Simulation summary

DFT-HSE06 run on Pt2Ag3 (I4/mmm), (001) surface, 10.3 Å film finished: calculated energy band gap = 0.00 eV
DFT-HSE06 run on Cu₃AgCd₂I₈ (C2, no. 5) finished: volume per atom = 35.7 A^3/atom
BLYP run on Y₅ScSb₆ (C2/m, no. 12), tin substituting for antimony (site 2 of 2), substituted fraction x = 1/18 finished: electronic density of states near the Fermi level (within about 0.4 eV) = 0.211 states/eV per atom
BEEF-vdW run on Nb₂PtAl₃ (P6₃/mmc, no. 194), (101̄0) surface plane, 4.5 Å thick layer finished: work function φ = 4.31 eV
r2SCAN+rVV10 run on NbNiAl₂ (P4/mmm, no. 123), (110) surface plane, 8.0 Å thick layer finished: calculated energy band gap = 0.00 eV
BEEF-vdW run on RuInI6 (C2), sheet, 1 layer (remark: doubtful: it includes the strain energy of another functional's geometry) finished: ΔH_f = -0.44 eV/atom
DFT-PBEsol run on MnFe₂Ni₃ (P4/nmm, no. 129) finished: bulk elastic modulus = 182 GPa
DFT-HSE06 run on HgGa₂Se₂Te₂ (C2, no. 5) finished: unit-cell parameter a = 8.379 Å, cell length b = 11.31 Å, cell length c = 5.989 Å, ρ_calc = 6.050 g/cm³, mean NN distance = 2.532 Å, Ga–neighbour distance averaged over the 4 closest atoms = 2.533 Å
SOGGA run on AuAg14Zn (Amm2), neutral Au-on-Ag antisite (site 6 of 7), 32-atom cell finished: electronic density of states near the Fermi level (within about 0.4 eV) = 0.260 states/eV per atom
DFT-HSE06 run on Sr₂CdAs₂ (Cmc2₁, no. 36), neutral vacant strontium site (5-fold site), 30-site supercell finished: calculated maximum bandgap in the neighbourhood of the Fermi energy = 1.223 eV, calculated highest occupied to lowest unoccupied eigenvalue gap = 0.000 eV
r2SCAN+D4 run on Cd₅ZnS₅Te (P3m1, no. 156), neutral vacant cadmium site (site 5 of 5), 36-site supercell (remark: doubtful) finished: calculated maximum bandgap in the neighbourhood of the Fermi energy = 0.595 eV
WC run on pyrite-type CdO₂ finished: longitudinal sound velocity v_l (polycrystalline) = 5.241 km/s, polycrystalline transverse sound velocity = 2.409 km/s, Debye temperature from elastic wave velocities = 348.2 K
HSE12s run on La₆CoZn₂ (P6̄2m, no. 189), aluminum substituting for zinc, substituted fraction x = 1/6 finished: electronic density of states near the Fermi level (within about 0.4 eV) = 1.028 states/eV per atom
DFT-r2SCAN run on HfTi₇Zn₄N₄ (C2/m, no. 12), close dopant pair finished: electronic density of states near the Fermi level (within about 0.4 eV) = 0.474 states/eV per atom, defect–defect interaction energy (negative if attractive) = -0.044 eV
DFT-r2SCAN run on CdHgSTe (P3m1), neutral Cd-on-Te antisite (site 3 of 3), 36-atom cell finished: mean radial shift ⟨Δr⟩ of the defect's first neighbours (negative if inward) = 0.092 Å, maximum host-atom displacement = 0.467 Å
r2SCAN+D3(BJ) run on VSnSe₄ (C2/m, no. 12), 2D form, 2L finished: electronic density of states near the Fermi level (within about 0.2 eV) = 0.342 states/eV per atom, spin polarisation near the Fermi level = 71.12 %, maximum local spin moment = 1.371 Bohr magnetons
DFT-PBEsol run on Ti₈CoNi₃ (C2/m, no. 12) (remark: doubtful: it relaxed to a cell whose proportions differ from the given one's by over 8%) finished: ΔH_f = -0.31 eV/atom
PET-OMat-S (machine-learned potential) run on CsZnInCl₆ (P312, no. 149) (remark: without LO-TO splitting) finished: highest Γ-point phonon frequency = 258 1/cm
HSE06+D3 run on Bi₂Sb₄S₃Te₆ (Cm, no. 8), 2D form, 2L finished: VBM depth below vacuum = 5.31 eV
DFT-HSE06 run on scheelite-type CaMoO₄ (I4₁/a, no. 88), (001) surface plane, 8.5 Å thick layer finished: calculated energy band gap = 4.83 eV; vs experiment: bulk CaMoO4 (I41/a): band gap = 3.87 eV (powder, optical band gap)
HSEsol run on FeCoPt (I4mm, no. 107) finished: magnetic moment = 1.86 μB/atom
DFT-HSE06 run on Ti₃TaN (Pm3̄m, no. 221), sulfur substituting for nitrogen, substituted fraction x = 1/8 finished: ΔE_sub = 1.70 eV
DFT-r2SCAN run on InGa₄Al₂As₇ (R3m, no. 160), neutral aluminum-on-gallium antisite defect (site 4 of 4), 42-site supercell finished: mean radial shift ⟨Δr⟩ of the defect's first neighbours (negative if inward) = -0.001 Å, maximum host-atom displacement = 0.004 Å
r2SCAN+rVV10 run on Mo6MnTe6 (C2/m), neutral Te-on-Mo antisite (site 2 of 3), 26-atom cell, from the pure elements (remark: not the ground state) finished: defect formation enthalpy ΔH_f = 2.73 eV
r2SCAN+SOC run on PtCu (Pm3̄m, no. 221) (remark: doubtful: the average over energy may be far from the value at the Fermi level itself, and can even change the other way) finished: electronic density of states near the Fermi level (within about 0.4 eV) = 1.077 states/eV per atom
DFT-HSE06 run on CrPO5 (Cc), neutral O vacancy (site 2 of 5), 28-atom cell, from the pure elements (remark: doubtful: it includes the strain energy of another functional's geometry) finished: defect formation enthalpy ΔH_f = 1.76 eV
N12 run on Ir₄P₃N₅ (P1, no. 1) finished: ΔH_f = 0.10 eV/atom
DFT-r2SCAN run on Nb₆CP₂ (C2/m, no. 12), (110) surface plane, 12.7 Å thick layer finished: mean NN distance = 2.315 Å, height difference between the highest and lowest nuclei in the film = 11.65 Å, shortest interatomic distance d_min = 2.043 Å
optB88-vdW run on Sr7Ca3 (P-1), (100) surface, 11.1 Å film finished: work function φ = 2.57 eV
HISS run on SnTeS4, Ta substituting for Sn in a sheet, 1 in 12 finished: E_vac − E_CBM = 5.13 eV
TASK run on Bi2SSeI2 (Pm), sheet, 1 layer (remark: doubtful) finished: E_vac − E_CBM = 3.83 eV
optB86b-vdW run on triclinic CaSi₂O₅, bismuth substituting for silicon (site 2 of 5), substituted fraction x = 1/8 finished: total spin moment per cell = 1 Bohr magnetons, maximum local spin moment = 0.166 Bohr magnetons